With HSE06@PBE, we obtain for ZnMg2Cl6 (space group C2/m, #12) (-1% biaxial strain in the (001) plane) a computed smallest direct gap of 6.319 eV.

With PBE+D3, we obtain for chalcopyrite AlAgTe2 (+1.5% uniaxial strain along [100]) a computed smallest direct gap of 1.277 eV. In the lab, unstrained AlAgTe2 (I-42d) shows a band gap of 2.3 eV.

Calculations on AlGa2As3 (space group I-4m2, #119) (+3% uniaxial strain along [110]) with HSE06@PBE yield a computed smallest direct gap of 1.128 eV.

With mBJ, we obtain for In2BN3 (space group P6_3mc, #186) a computed smallest direct gap of 1.275 eV.

Calculations on GaN (space group P6_3/mmc, #194) with GW (G0W0@PBEsol) yield a computed smallest direct gap of 2.863 eV. When GaN (P63mc) is measured, the band gap is 3.44 eV (direct).

With HSE06@PBE, we obtain for InGaO3 (space group R32) (+4.5% shear strain between [0001] and [1-100]) a computed smallest direct gap of 3.098 eV. In experiments on unstrained InGaO3 (β-Ga2O3 type, C2/m), the band gap is 3.3 eV (approximate).

With HSE06@PBE, we obtain for ordered Ta1.5Nb0.5O5 (space group Pmm2, #25) a computed smallest direct gap of 4.294 eV.

Calculations on α-quartz SiO2 (space group P3221) (+3% uniaxial strain along [0001]) with GW (G0W0@PBEsol) yield a computed smallest direct gap of 8.911 eV. As measured, unstrained SiO2 (P42/mnm) has an optical gap of 8.75 eV (single crystal, 290 K, optical absorption threshold).

Calculations on Mo4S3Se5 (space group Pm) (+1% uniaxial strain along [100], other dimensions held) with HSE06@PBE yield a computed smallest direct gap of 1.650 eV.

With DFT-PBE, we obtain for ZnHF (space group F-43m, #216) a computed smallest direct gap of 2.073 eV.

With DFT-r2SCAN, we obtain for Zn2MgO3 (space group Cm, #8) (+2.4% biaxial strain in the (100) plane) a computed smallest direct gap of 1.843 eV. Experimentally, Zn2MgO3 (alloy, P63mc) has a band gap of 3.99 eV (film, optical transmission).

Calculations on LiI (space group Fm-3m) with HSE06@PBE yield a computed smallest direct gap of 5.238 eV. Experiment gives it a band gap of 6.1 eV (NaCl structure).

Calculations on Al2BiYO6 (space group R32, #155) with DFT (LDA) yield a computed smallest direct gap of 2.429 eV.

With DFT-HSE06, we obtain for ZnCu2GeTe4 (space group I-4, #82) (-0.8% biaxial strain in the (001) plane) a computed smallest direct gap of 0.693 eV.

With DFT (LDA), we obtain for TiSSe (space group P3m1, #156) (on the lattice of HfSSe) a computed smallest direct gap of 0.227 eV.

With HSE06@PBE, we obtain for Si2GeO6 (space group C222, #21) (+1% biaxial strain in the (100) plane) a computed smallest direct gap of 6.493 eV.